Task: estimate the PBEsol+D3(BJ) result for Cl on a lattice site in trigonal tellurium (1 in every 27 substituted) (remark: doubtful: it includes the strain energy of another functional's geometry).
Answer: ΔE_sub -0.35 eV

Q: What does DFT (LDA) give for a neutral Al interstitial in CuAu-ordered GaAlAs2 (P-4m2) (32-atom cell)?
A: The maximum host-atom displacement is 2.394 Å.

Task: estimate the vdW-DF-cx result for an Au substitutional on Zn (site 5 of 6) in ordered Hg0.25Zn0.75S (P3m1, no. 156) (5.56% Au substitution).
Answer: calculated E_gap (HOMO-LUMO) 0.000 eV

Q: What does LAK give for a (1 0 0) slab of rutile titania (film thickness 13.8 Å)?
A: The calculated direct gap Eg,dir is 2.736 eV.
In experiments on bulk TiO2 (rutile, P42/mnm), the smallest direct gap is 3.2 eV.

Q: What does hybrid DFT (HSE06) give for a neutral missing Hf atom in a sheet of hafnium diselenide (HfSe2) (36 atoms per supercell) (remark: doubtful: a hybrid seldom loses a moment, so this one has probably kept a false state from its start)?
A: The calculated largest eigenvalue gap in the neighborhood of the Fermi level is 1.140 eV, the calculated E_gap (HOMO-LUMO) is 0.000 eV, the total spin magnetic moment of the cell is 0.000 Bohr magnetons and the maximum site-projected spin moment is 0.000 Bohr magnetons.

Task: estimate the DFT (PBEsol) result for Sn3GeO8 (C222).
Answer: average bond length from Ge to its 6 closest atoms 1.932 Å

Q: What does DFT (PBE) give for the (111) surface of Cu2O (Pn-3m) (7.3 Å film) (remark: doubtful: it includes the strain energy of another functional's geometry)?
A: The surface energy σ is 0.73 J m⁻².

Task: estimate the RPBE result for a (0 1 0) slab of Si2CGe (Cm, no. 8) (film thickness 6.8 Å).
Answer: ionization potential 4.81 eV

Q: What does DFT (PBE) give for a (1 0 1) slab of Cu6Sr2P5 (I4/mmm, no. 139) (film thickness 4.1 Å)?
A: The average nearest-neighbor distance ⟨dNN⟩ is 2.386 Å, the height difference between the highest and lowest nuclei in the film is 3.435 Å and the minimum interatomic distance is 2.256 Å.

Q: What does revPBE+D3(BJ) give for a neutral missing Ge atom in germanium(IV) nitride (Ge3N4) (I-43d, no. 220) (28 atoms per supercell)?
A: The total spin magnetic moment of the cell is 4 Bohr magnetons and the maximum site-projected spin moment is 0.514 Bohr magnetons.

Task: estimate the MACE-MPA-0 (machine-learned potential) result for a neutral missing Si atom (site 1 of 4) in ordered Zr0.5Ti0.5Si2 (Amm2, no. 38) (supercell size: 30 atoms, reference: pure elements).
Answer: energy of formation 1.00 eV

Q: What does PBE0@PBE give for the (10-10) surface of wurtzite AlP (P63mc) (6.7 Å film)?
A: The calculated band gap Eg is 3.23 eV.
Measurements on bulk AlP (F-43m) find a band gap of 2.5 eV (4 K, excitonic edge of the indirect gap).

Q: What does DFT (LDA) give for a Sn substitutional on In in GaInO3 (R32, no. 155) (1 in every 8 substituted)?
A: The calculated largest eigenvalue gap in the neighborhood of the Fermi level is 1.298 eV and the calculated E_gap (HOMO-LUMO) is 0.000 eV.
As measured, undoped GaInO3 (β-Ga2O3 type, C2/m) has a band gap of 3.3 eV (approximate).

Task: estimate the DFT (PBEsol) result for a (1 0 0) slab of V3B4 (Immm, no. 71) (film thickness 4.4 Å).
Answer: surface energy σ 4.16 J m⁻²

Q: What does SevenNet-0 (machine-learned potential) give for β-W-type InNb3?
A: The atomic volume is 19.0 Å³ per atom.
In experiments on it, the volume is 18.64 Å³/atom (diffraction).

Q: What does PET-OMAD-S (machine-learned potential) give for rock-salt SnAs (Fm-3m)?
A: The atomic volume is 23.3 Å³ per atom.

Q: What does DFT (r2SCAN) give for NbZrHfVO8 (I-4, no. 82) (remark: doubtful: the cell and its end members may not have kept one structure)?
A: The energy relative to the composition-weighted average of VHf2NbO8 and VZr2NbO8 in their I-4 forms is 0.749 meV/atom.

Q: What does DFT (PBEsol) give for anti-bixbyite beryllium phosphide?
A: The formation enthalpy is -0.25 eV/atom.

Task: estimate the PET-MAD-S 1.6+D3(BJ) (machine-learned potential) result for a (11-20) slab of 4H-zinc(II) sulfide (film thickness 3.8 Å).
Answer: surface energy σ 0.58 J m⁻²

Task: estimate the r2SCAN+D3(BJ) result for ordered ZnGeAs0.5P1.5 (C2, no. 5).
Answer: average ε∞ 11.05 and isotropically averaged refractive index n(λ → ∞) 3.324

Task: estimate the DFT (PBEsol) result for a Sb substitutional on Cu in Cr2CuSe4 (I41/amd, no. 141) (1 in every 4 substituted).
Answer: cell length a 7.360 Å, unit cell dimension c 10.40 Å, average nearest-neighbor distance at the 4-coordinate dopant site 2.647 Å and lattice volume change on a per-atom basis 5.474 %

Q: What does DFT (LDA) give for a (1 0 0) slab of NiTiSi2 (Pmn21, no. 31) (film thickness 5.7 Å) (remark: doubtful: it includes the strain energy of another functional's geometry)?
A: The surface energy σ is 1.81 J m⁻².

Task: estimate the optB88-vdW result for a (0 1 0) slab of PdTiSi2 (Pmc21, no. 26) (film thickness 14.3 Å).
Answer: average DOS within approximately ±0.2 eV of the Fermi level 0.571 states/eV per atom

Q: What does B3LYP give for a F substitutional on O (next to 5 La, 2 O and 1 Sc) in ScLa3O6 (Amm2, no. 38) (16.7% F substitution)?
A: The calculated largest eigenvalue gap in the neighborhood of the Fermi level is 4.166 eV, the calculated E_gap (HOMO-LUMO) is 0.000 eV, the total spin magnetic moment of the cell is 1 Bohr magnetons and the maximum site-projected spin moment is 0.110 Bohr magnetons.

Q: What does DFT (PBEsol) give for ordered Al0.25In0.25Ga0.5As (Pm, no. 6)?
A: The formation enthalpy is -0.29 eV/atom.

Task: estimate the HSE06@PBE result for the (001) surface of rock-salt ZnO (Fm-3m) (14.9 Å film).
Answer: calculated band gap Eg 2.57 eV
Experiment gives bulk ZnO (P63mc) a band gap of 3.28 eV (powder, 300 K, photoluminescence).

Task: estimate the DFT (PBEsol) result for a (1 1 0) slab of ScYN2 (P4/mmm, no. 123) (film thickness 4.7 Å).
Answer: surface energy σ 1.04 J m⁻²

Task: estimate the HSE06+D3(BJ) result for the (100) surface of Al5P3Sb2 (I-4m2) (8.1 Å film).
Answer: EA 4.08 eV

Q: What does DFT (LDA) give for a neutral missing Se atom in yttrium monoselenide (YSe) (I4/mmm, no. 139) (biaxially strained by -2% in the (001) plane, supercell of 32 atoms, yttrium-rich) (remark: doubtful: it includes the strain energy of another functional's geometry)?
A: The energy of formation is 0.11 eV.

Task: estimate the DFT (PBE) result for a (1 1 0) slab of GaPdLi2 (F-43m, no. 216) (film thickness 6.4 Å).
Answer: workfunction 3.40 eV

Task: estimate the HSE06@PBE result for aluminium oxide (Al2O3) (R-3, no. 148).
Answer: calculated direct gap Eg,dir 7.775 eV
In the lab, Al2O3 (α, corundum, R-3c) shows a band gap of 8.75 eV.

Q: What does DFT (LDA) give for ordered CaMg0.5Cd0.5Si2O6 (C2, no. 5)?
A: The hole conductivity effective mass (directional harmonic mean) is 2.429 m₀ and the energy relative to the composition-weighted average of CaMgSi2O6 and CaCdSi2O6 in their C2/c forms is 6.585 meV/atom.